DFT results

Crystal	Space group	System	Theory	Remark	Bulk modulus B0 [GPa]	expt.
GeSi11	Cm	-	GFN1-xTB (tight binding)	-	83	-
tetragonal F3Li2Na	I4/mmm, #139	-	DFT-PBE	-	56	-
tetragonal F6Li2Mn	P42/mnm, #136	-	DFT-r2SCAN	-	59	-
Cu2InAlO4	P-3m1	on the lattice of Cu2InGaO4	DFT-PBE	-	113	-
cubic ordered Ba0.5Ca0.5TiO3	Fm-3m, #225	-	MACE-MPA-0+D3(BJ) (machine-learned potential)	-	186	-
monoclinic ordered Li2Ge0.5Si0.5Se3	Cm, #8	-	PET-OMat-S (machine-learned potential)	-	29	-
rhombohedral ordered PbZr0.6Hf0.4O3	R3m, #160	-	MACE-MPA-0 (machine-learned potential)	-	123	-
cubic Al2CoLi	Fm-3m, #225	-	MACE-MPA-0 (machine-learned potential)	-	105	-
L12 FePd3	-	-	DFT-PBE	-	169	bulk modulus 188 GPa (atomically ordered cubic (Cu3Au type), single crystal, high-pressure single-crystal neutron diffraction)
stishovite (O2Si)	-	-	MACE-MPA-0 (machine-learned potential)	-	281	bulk modulus 316 GPa (stishovite, adiabatic)
tetragonal Cr2KLaO6	P4/mmm, #123	-	MACE-MPA-0 (machine-learned potential)	-	138	-
Sc2O2Se	I4/mmm	-	MACE-MPA-0 (machine-learned potential)	-	85	-
InGaS2	R3m	on the lattice of InGaSe2	PBE+D3(BJ)	-	12	-
Cd4Te3Se	P-43m	-	Stillinger-Weber (force field)	-	45	-
monoclinic O6PbSnSr2	C2/m, #12	-	MACE-MPA-0 (machine-learned potential)	-	127	-
tetragonal Al2CuTa	I-4m2, #119	-	MACE-MPA-0 (machine-learned potential)	-	153	-
CaMg4Sc	P-6m2	-	PET-OMat-S (machine-learned potential)	-	35	-
wurtzite OZn	P63mc, #186	-	PBE+D3(BJ)	-	137	bulk modulus 139 GPa (wurtzite)
cubic Cd3Pd	Pm-3m, #221	-	CHGNet 0.3.0 (machine-learned potential)	-	84	-
tetragonal AgCl2Cu	P4/mmm, #123	-	DFT-PBE	-	47	-
rock-salt ZrN	Fm-3m	-	vdW-DF-cx	-	272	bulk modulus 248 GPa
hexagonal Al3LaLi2	P6/mmm, #191	-	MACE-MPA-0 (machine-learned potential)	-	54	-
orthorhombic HfO8Ti2W	Cmmm, #65	-	DFT-PBEsol	doubtful	227	-
trigonal CdSeSn2Te2	P3m1, #156	-	SevenNet-0 (machine-learned potential)	-	43	-